1. zinc-blende cadmium(II) telluride (F-43m), +2.4% [110] uniaxial strain, lateral dimensions fixed: revPBE CBM effective mass 0.06 m_0; vs experiment: unstrained CdTe (zincblende, F-43m): electron mass = 0.11 m_e (300 K)
2. InGaAlP3 (P3m1): PW91 volume 22.7 Å³ per atom
3. rhombohedral ordered Cd0.5Zn0.5O (R3m), biaxially strained by -1% in the (0001) plane: PBE strain energy per atom 1.522 meV per atom, ⟨σ∥⟩ (tension positive) -1.538 GPa
4. tetragonal copper(II) sulphide (P42/mmc), at 20 gigapascals: LDA mean magnitude of the group velocity on the Fermi surface 6.969 10⁵ m/s
5. cubic ordered Sn0.5Si0.5O2 (F-43m): PBE (remark: doubtful) hole eff. mass (directional harmonic avg.) 2.583 m_0
6. trigonal VSiC2 (P3m1), FM state: PBE density of states N(E) averaged over approximately EF ± 0.4 eV 0.518 states/eV per atom, degree of spin polarisation around EF 13.56 %, largest local spin magnetic moment μ_spin 0.509 Bohr magnetons
7. calcite-type gallium orthoborate: LDA volume 8.5 Å³ per atom; vs experiment: volume = 8.53 Å³/atom (100 K, diffraction)
8. trigonal Al4TeSeS2 (P3m1), uniaxial strain ε = +2% along [11-20]: PBE+D3(BJ) calculated energy gap 0.28 eV
9. chalcopyrite copper indium selenide, sheared by +1.5% between the [100] and [001] axes: r2SCAN (remark: doubtful: the gap is so narrow that the bands may be crossed or inverted) calculated min. direct gap 0.026 eV; vs experiment: unstrained CuInSe2 (I-42d): band gap = 1.01 eV
10. orthorhombic TiGeO4 (Cmmm): PBEsol bulk modulus 234 GPa
11. tetragonal Al3AsSb2 (I-4m2): r2SCAN+D3(BJ) formation energy from the elements -0.31 eV atom⁻¹
12. rhombohedral ordered Si0.5Ge0.5 (R3m): PBEsol hole eff. mass (directional harmonic avg.) 0.130 m_0